Q: What does DFT (PBEsol) give for InAlAsBi [Pmm2]?
A: The mass per unit volume is 5.929 g/cm^3, the mean NN distance is 2.611 Å, the lattice parameter a is 4.342 Å, the b-axis lattice constant is 4.413 Å, the c-axis lattice parameter is 6.223 Å and the average distance from the Bi site to its 4 nearest neighbors is 2.779 Å.

Task: estimate the GFN1-xTB (tight binding) result for GeSiC2 [R3m] (at 1 GPa) (remark: doubtful: it relaxed to a cell whose proportions differ from the given one's by over 8%).
Answer: theoretical Eg (direct) 1.681 eV

Task: estimate the PBE+D3 result for rock-salt CaS [Fm-3m] (3 GPa).
Answer: average volume per atom 21.8 Å^3/atom
Experiment gives CaS (Fm-3m) at ambient pressure a volume of 23.03 Å³/atom (diffraction).

Q: What does MACE-MPA-0 (machine-learned potential) give for NbTi5C3N3 [P3m1] (-2% uniaxial strain parallel to [1-100])?
A: The strain energy is 5.875 meV/atom and the longitudinal stress in uniaxial tension (+) or compression (−) is -9.448 GPa.

Q: What does GW (G₀W₀@PBE) give for TiBaO3 [Amm2] (uniaxially strained by +4.5% along [100], zero transverse strain)?
A: The theoretical Eg (direct) is 4.301 eV.
In experiments on unstrained TiBaO3 (P4mm), the smallest direct gap is 3.05 eV (298 K, optical absorption).

Task: estimate the DFT (PBEsol) result for SbGaP2 [P3m1].
Answer: mass per unit volume 4.400 g/cm^3, mean NN distance 2.447 Å, lattice parameter a 3.810 Å, c-axis lattice parameter 15.22 Å and average distance from the Sb site to its 4 nearest neighbors 2.714 Å

Q: What does r2SCAN meta-GGA give for VZrCN [P4/mmm] (remark: doubtful)?
A: The density of states within about 0.2 eV of the Fermi energy is 0.605 states/eV per atom, the average Fermi velocity is 4.086 10⁵ m/s, the Voigt–Reuss–Hill shear modulus is 180.2 GPa, the VRH Young's modulus is 442.2 GPa, the elastic stiffness c11 is 557.4 GPa and the elastic stiffness c12 is 195.9 GPa.

Task: estimate the DFT (PBE) result for SiGe [R-3m].
Answer: average volume per atom 21.9 Å^3/atom

Q: What does Stillinger-Weber (force field) give for Zn3HgCd2Se6 [P3m1]?
A: The lowest Γ-point phonon frequency excluding acoustic modes (imaginary reported as negative) is 29.42 cm⁻¹.

Q: What does rigid-ion Morse (force field) give for monoclinic ZrO2 (-1% uniaxial strain parallel to [010])?
A: The average volume per atom is 11.8 Å^3/atom.
Experiment gives unstrained ZrO2 (P21/c) a volume of 11.73 Å³/atom (298 K, diffraction).

Q: What does DFT (PBEsol) give for Zn2CdMgO4 [Pm] (remark: doubtful: it includes the strain energy of another functional's geometry)?
A: The ΔEf is -1.62 eV per atom.

Task: estimate the MACE-MPA-0 (machine-learned potential) result for HfMg2SiO6 [Cc].
Answer: bulk modulus B 100 GPa

Q: What does DFT (PBEsol) give for wurtzite MgTe (-1% biaxial strain parallel to (0001))?
A: The strain energy is 1.144 meV/atom and the average in-plane stress (tensile positive) is -0.557 GPa.

Task: estimate the PBE+U result for Eu2Co2In [P4/mbm].
Answer: average volume per atom 23.2 Å^3/atom

Q: What does DFT-LDA give for AlBi3O6 [R3] (remark: doubtful)?
A: The directionally averaged hole effective mass (harmonic mean) is 1.786 m0.

Task: estimate the HSE06@PBE result for Zn3PbSe2Te2 [Cm].
Answer: theoretical energy gap 1.47 eV

Q: What does DFT (PBEsol) give for InCa2Li [Fm-3m]?
A: The bulk modulus B is 30 GPa.

Q: What does DFT-LDA give for Ti3NbSi4 [Pmmm]?
A: The density of states within about 0.2 eV of the Fermi energy is 0.624 states/eV per atom.

Task: estimate the revPBE result for GeSi5N8 [Pm] (-3% biaxial strain parallel to (001)).
Answer: theoretical Eg (direct) 4.491 eV

Task: estimate the DFT (PBEsol) result for antiperovskite Cr3GaN [Pm-3m].
Answer: lowest Γ-point phonon frequency excluding acoustic modes (imaginary reported as negative) 100.5 cm⁻¹

Task: estimate the HSE06@PBE result for Na2H2OTe [Pm] (uniaxially strained by -3% along [010], zero transverse strain).
Answer: theoretical energy gap 2.18 eV

Task: estimate the PBE+U result for CaMnInF7 [C2/c].
Answer: average volume per atom 15.4 Å^3/atom

Task: estimate the GLLB-SC result for a two-dimensional (2D) nanosheet of PtSnS2Se2.
Answer: conduction-band effective mass 0.52 m0

Q: What does PBE+D3(BJ) give for SnVS4 [P3m1]?
A: The ΔEf is -0.67 eV per atom.

Q: What does SevenNet-0+D3(BJ) (machine-learned potential) give for Cd3ZnBe2S6 [P1]?
A: The Voigt–Reuss–Hill shear modulus is 25.43 GPa, the VRH Young's modulus is 68.02 GPa, the Poisson's ratio (Voigt–Reuss–Hill average) is 0.337, the polycrystalline longitudinal sound velocity is 4.925 km s⁻¹, the speed of sound (shear waves, polycrystal) is 2.441 km s⁻¹ and the Debye temperature ΘD from the average sound velocity is 301.1 K.

Task: estimate the HSE06@PBE result for tetragonal LaOCl [P4/nmm] (+4.5% (100) biaxial strain, out-of-plane dimension fixed).
Answer: theoretical energy gap 6.83 eV

Q: What does MACE-MPA-0 (machine-learned potential) give for PdTi3Si4 [Pm]?
A: The average volume per atom is 14.8 Å^3/atom.

Q: What does PW91 give for Ni3Pt3CoMn [P-4m2]?
A: The density of states within about 0.2 eV of the Fermi energy is 1.078 states/eV per atom, the spin polarization near EF is -55.89 % and the largest atomic spin magnetic moment is 3.540 Bohr magnetons.

Q: What does r2SCAN meta-GGA give for As4MnOs2O14 [P-1]?
A: The net spin moment is 0.14 μB per atom.

Q: What does PBE+D3(BJ) give for InScSe2Te [R3m]?
A: The average volume per atom is 26.3 Å^3/atom.

Q: What does vdW-DF-cx give for rutile TaO2 [P42/mnm]?
A: The density of states within about 0.2 eV of the Fermi energy is 0.407 states/eV per atom.

Q: What does DFT (PBEsol) give for SnAuMgLi [F-43m]?
A: The density of states within about 0.2 eV of the Fermi energy is 0.172 states/eV per atom, the average Fermi velocity is 8.101 10⁵ m/s, the Voigt–Reuss–Hill shear modulus is 19.52 GPa, the VRH Young's modulus is 53.60 GPa, the elastic stiffness c11 is 76.90 GPa and the elastic stiffness c12 is 66.85 GPa.